First-principles data

- NiZnSn2 in P-3m1, (10-10) surface, 10.8 Å film: DFT (PBEsol) mean nearest-neighbor separation 2.526 Å, geometric slab thickness excluding atomic radii 9.283 Å, shortest interatomic distance 2.487 Å
- CaSr3 in Pm-3m: PW91 average volume per atom 47.1 Å^3/atom
- orthorhombic SrAg$_{2}$ in Imma, zirconium substituting for strontium, substitution level 1/8: r2SCAN meta-GGA energy of substitution 2.20 eV
- alpha-argentic fluoride: vdW-DF average DOS within approximately ±0.4 eV of the Fermi level 0.633 states/eV per atom
- Cu3Au-type Ag$_{3}$Au, (111) slab, film thickness 9.4 Å: DFT (PBE) (remark: doubtful) average DOS within approximately ±0.2 eV of the Fermi level 0.198 states/eV per atom
- monoclinic FeNi$_{2}$ in P2/m, (001) slab, film thickness 6.0 Å: optB88-vdW vacuum work function 4.88 eV
- tetragonal Nb$_{5}$Te$_{4}$ in I4/m, (001) slab, film thickness 3.6 Å: r2SCAN meta-GGA calculated band gap 0.00 eV
- cubic B$_{4}$PN$_{3}$ in Pm$\bar{3}$m: r2SCAN meta-GGA (remark: doubtful: it includes the strain energy of another functional's geometry) alloy formation enthalpy from the Fm$\bar{3}$m parent compounds BP and BN 586.6 meV per atom
- trigonal MgCdZnTe$_{3}$ in P3m1, (11$\bar{2}$0) slab, film thickness 6.8 Å: PBE0@PBE valence band maximum below the vacuum level 6.30 eV
- rhombohedral Zr$_{3}$CN in R3c, fluorine substituting for carbon, substitution level 1/6: r2SCAN meta-GGA lattice parameter a 5.707 Å, length of lattice vector c 15.94 Å, average distance from the dopant site to its 6 nearest neighbors 2.400 Å, per-atom volume change ΔV/V$_{0}$ 0.196 %
- orthorhombic ordered Mg$_{0.75}$Zn$_{0.25}$O in Pmm2, chlorine substituting for oxygen (site 4 of 4), substitution level 1/16: DFT (PBEsol) lattice parameter a 3.544 Å, b-axis lattice constant 4.336 Å, length of lattice vector c 6.113 Å, average distance from the dopant site to its 5 nearest neighbors 2.387 Å, per-atom volume change ΔV/V$_{0}$ 5.574 %
- B2 cobalt monoaluminide in Pm$\bar{3}$m, (110) slab, film thickness 12.0 Å: r2SCAN meta-GGA average DOS within approximately ±0.2 eV of the Fermi level 0.455 states/eV per atom
- FeB-type TiSi in Pnma, (100) surface, 9.8 Å film: r2SCAN+rVV10 average DOS within approximately ±0.2 eV of the Fermi level 0.504 states/eV per atom
- Al4Te2SeS, As substituting for S in a sheet, 1 in 4: DFT-LDA cell spin magnetic moment 1 μ_B, maximum local spin moment 0.465 μ_B
- HfZr2Ti2N5 in C2/m: DFT (PBE) E$_{f}$ -1.71 eV per atom
- trigonal TaPtS$_{2}$Se$_{2}$ in P$\bar{3}$m1, neutral interstitial oxygen atom, supercell of 24 atoms: DFT (PBE) average DOS within approximately ±0.4 eV of the Fermi level 0.290 states/eV per atom
- cubic ordered CuBr$_{0.75}$Cl$_{0.25}$ in P$\bar{4}$3m: PET-OMAD-S+D3(BJ) (machine-learned potential) average volume per atom 20.2 Å^3/atom
- orthorhombic Ag$_{6}$InSn in Pmm2: DFT (PBE) lattice parameter a 3.049 Å, b-axis lattice constant 9.564 Å, length of lattice vector c 5.437 Å
- zinc-blende indium mononitride, (110) slab, film thickness 7.1 Å: DFT (PBE) EA 4.65 eV [measured: InN (P63mc): electron affinity = 5.8 eV (approximate)]
- Ru2CuAg in P2/m: DFT (PBEsol) average volume per atom 13.7 Å^3/atom
- ordered W$_{0.5}$Mo$_{0.5}$S$_{2}$, indium substituting for molybdenum in a sheet, biaxial strain ε$_{∥}$ = +1%, In doping level 25%: DFT (PBEsol) (remark: doubtful: the moment doesn't fit the electron count, so bands are partly filled on this k-mesh) calculated widest gap in the density of states around E$_{F}$ 0.862 eV, calculated HOMO-LUMO energy gap ΔE$_{HL}$ 0.000 eV
- cubic TaCo$_{2}$ in Fd$\bar{3}$m, gold substituting for cobalt, substitution level 1/16: MACE-MPA-0 (machine-learned potential) energy of substitution 1.18 eV
- trigonal Cd$_{2}$HgSeTe$_{2}$ in P3m1, (11$\bar{2}$0) slab, film thickness 4.5 Å: SCAN EA 3.77 eV
- monoclinic MoSeS (molybdenum sulfoselenide) in C2/m, 2D form, thickness of 2 layers: PET-OMat-S+D3(BJ) (machine-learned potential) cleavage energy 0.54 J/m2
- orthorhombic As$_{2}$O$_{5}$ (arsenic anhydride) in Fdd2, neutral vacancy on the oxygen sublattice (site 1 of 3), supercell size: 28 atoms, chemical potential limit: O-rich: DFT (PBEsol) E$_{f}$ 0.20 eV
- L12 PdCu$_{3}$ in Pm$\bar{3}$m: PW91 average DOS within approximately ±0.2 eV of the Fermi level 0.369 states/eV per atom, average Fermi velocity 7.176 10⁵ m/s
- trigonal ordered In$_{0.5}$Al$_{0.25}$Ga$_{0.25}$Te in P3m1: r2SCAN+D3(BJ) orientationally averaged effective hole mass (harmonic average) 0.284 m_0, Hill shear modulus 14.25 GPa, aggregate Young's modulus Y (VRH) 35.77 GPa, alloy formation enthalpy from the P$\bar{6}$m2 parent compounds InGaTe$_{2}$ and InAlTe$_{2}$ -4.719 meV per atom, ν (Hill average) 0.255
- orthorhombic TiIrSi$_{2}$ in Pmn2$_{1}$, (100) slab, film thickness 7.8 Å: PET-MAD-S 1.6 (machine-learned potential) γ$_{surf}$ 1.56 J/m2
- SrRuO3 in Imma: DFT-LDA average DOS within approximately ±0.4 eV of the Fermi level 0.666 states/eV per atom, spin polarization ratio near the Fermi energy -9.74 %, maximum local spin moment 0.898 μ_B [measured: SrRuO3 (Pnma): ordered moment = 1.4 μB (for Ru, at a low temperature, by neutron diffraction, on a powder)]
- trigonal Ta$_{2}$NbSi$_{9}$C$_{12}$ in P31m: SevenNet-l3i5 (machine-learned potential) average volume per atom 11.3 Å^3/atom
- orthorhombic ZrTi$_{2}$N$_{3}$ in Immm: r2SCAN meta-GGA lattice parameter a 3.088 Å, b-axis lattice constant 4.383 Å, length of lattice vector c 9.274 Å, crystal density 6.060 g/cm³, mean nearest-neighbor separation 2.136 Å, shortest interatomic distance 2.108 Å
- orthorhombic ordered Sn$_{0.25}$Si$_{0.75}$O$_{2}$ in Immm, neutral vacancy on the silicon sublattice (site 1 of 2), 36-site supercell, all Δμ = 0 relative to the elemental phases: DFT-LDA (remark: doubtful: it includes the strain energy of another functional's geometry) E$_{f}$ 14.43 eV